{"compound": "Sn2Pb5GeTe2Se6", "space_group": "Cm", "method": "rVV10", "mean interatomic distance between germanium and its 3 nearest neighbouring atoms [Å]": 2.697, "mean interatomic distance between lead and its 3 nearest neighbouring atoms [Å]": 3.023}
{"compound": "Zr2CN", "space_group": "R-3m", "system": "neutral N vacancy, 28-atom cell, from the pure elements", "method": "PBEsol", "formation energy [eV]": 3.09}
{"compound": "MgAg3", "system": "(111) film, about 7 Å thick", "method": "LDA", "near-Fermi-level density of states (DOS, window half-width ≈ 0.2 eV) [states/eV per atom]": 0.424}
{"compound": "orthorhombic W2Mo (110) surface", "space_group": "Cmme", "system": "d_slab = 5.1 Å", "method": "r²SCAN", "remark": "doubtful: it includes the strain energy of another functional's geometry", "E_surf [J/m^2]": 3.47}
{"compound": "wurtzite ZnO (10-10) surface", "space_group": "P63mc", "system": "d_slab = 11.2 Å", "method": "WC", "electron affinity χ [eV]": 4.98, "observed": "electron affinity = 4.6 eV ((10-10) face)"}
{"compound": "trigonal Ga3AlN4", "space_group": "P3m1", "system": "neutral V_Ga (site 2 of 3), supercell size: 32 atoms", "method": "WC", "remark": "doubtful: the moment doesn't fit the electron count, so bands are partly filled on this k-mesh", "total spin moment per cell [μ_B]": 2.845, "maximum local spin moment [μ_B]": 0.575}
{"compound": "ZB GaAs", "system": "N_As, 1/16 substitution", "method": "PBEsol", "cell parameter a [Å]": 5.586, "average bond length at the dopant site (4 nearest neighbors) [Å]": 2.043, "relative change in volume per atom [%]": -4.005}
{"compound": "rhombohedral MgAu2PbSn2", "space_group": "R3m", "method": "PBEsol", "cell parameter a [Å]": 4.599, "lattice constant c [Å]": 23.84, "density [g/cc]": 9.841, "average nearest-neighbor distance [Å]": 2.798, "smallest interatomic separation [Å]": 2.735}
{"compound": "TaMoN2", "space_group": "P-3m1", "system": "(10-10) surface, 9.9 Å film", "method": "PBE", "remark": "doubtful: it includes the strain energy of another functional's geometry", "E_surf [J/m^2]": 2.03}
{"compound": "rhombohedral SnGe3 (11-20) surface", "space_group": "R3m", "system": "H-terminated 4.2 Å slab", "method": "r2SCAN+D3(BJ)-ATM", "remark": "doubtful: it includes the strain energy of another functional's geometry", "surface energy γ relative to the bulk crystal and gas-phase H2 [J/m^2]": 0.374}
{"compound": "monoclinic GaAlAs2 (100) surface", "space_group": "C2", "system": "d_slab = 8.1 Å", "method": "LDA", "electron affinity χ [eV]": 4.14}
{"compound": "NaCl-type AlAs (110) surface", "system": "d_slab = 13.0 Å", "method": "optB88-vdW", "electronic density of states at the Fermi level N(E_F) [states/eV per atom]": 0.246}
{"compound": "Ti3CN2", "space_group": "Immm", "system": "(010) surface, 4.2 Å film", "method": "optB88-vdW", "work function [eV]": 3.23}
{"compound": "orthorhombic Pt3ZnS6", "space_group": "Cmmm", "method": "SevenNet-0 (machine-learned potential)", "heat of formation [eV/atom]": -0.30}
{"compound": "epsilon-Cu3Sn", "space_group": "Pmmn", "method": "PBEsol", "mean atomic volume [Å3/atom]": 13.9, "observed": "volume = 14.05 Å³/atom (diffraction)"}
{"compound": "tetragonal NiCu2", "space_group": "I4/mmm", "method": "PBE", "remark": "doubtful", "near-Fermi-level density of states (DOS, window half-width ≈ 0.4 eV) [states/eV per atom]": 0.763}